Calculated properties

[PBE+D2] CsCl-type AlFe, under 5 GPa pressure: density of states within about 0.2 eV of the Fermi level = 1.030 states/eV per atom, mean Fermi velocity = 3.353 10⁵ m/s, spin polarisation near the Fermi level = -72.03 %, largest spin moment on one atom = 0.684 μB [expt.: AlFe (Pm-3m) at ambient pressure: ordered moment 0 μB (for Fe)]
[PBEsol] Al2YbGdO6 (P-3m1), under 10 GPa pressure (remark: 4f moments left out): net moment = 0.70 μB per atom
[PBE] Ag2CeAs2 (P-3m1), -1% biaxial strain in the (10-10) plane: lattice constant c = 6.762 Å, density = 7.593 g/cm³, mean distance to the nearest neighbour = 2.733 Å, shortest distance from As to its first shell of neighbours = 2.683 Å, longest distance from As to its first shell of neighbours = 2.951 Å, strain normal to the (10-10) plane = 0.816 %
[revPBE] Mg3Cd (P63/mmc) (remark: doubtful: the k-mesh, or the interpolation on it, may be too coarse): density of states at the Fermi level = 0.379 states/eV per atom
[PBE] Sn3Ge8Si3 (Cm), uniaxial strain ∥ [001]: +2.25%, transverse dimensions constant: mean distance to the nearest neighbour = 2.512 Å, shortest distance from Sn to its first shell of neighbours = 2.605 Å, longest distance from Sn to its first shell of neighbours = 2.830 Å
[PBE+SOC] Cd3S2Se (P2/m), -2.4% equibiaxial strain in (001), other strain components zero: density of states within about 0.4 eV of the Fermi level = 0.082 states/eV per atom
[PBE+D3] CdTe: calculated smallest direct gap = 0.758 eV [expt.: band gap 1.47 eV (direct)]
[SevenNet-0 (machine-learned potential)] FeAuSe2 (Amm2) (remark: without LO-TO splitting): top optical phonon = 297 cm⁻¹
[LDA] Ta (Im-3m): volume = 17.2 Å³ per atom [expt.: volume 18.01 Å³/atom (diffraction)]
[LDA] SnAg (P3m1): volume = 20.9 Å³ per atom
[PBEsol] Zn6S2Se3Te (Cm), -3.6% strain applied along the [010] axis: energy relative to the unstrained cell = 7.960 meV/atom, uniaxial stress, positive in tension = -3.153 GPa
[PBEsol] W3Mo2C5 (Cm): shortest distance from Mo to its first shell of neighbours = 2.188 Å, longest distance from Mo to its first shell of neighbours = 2.194 Å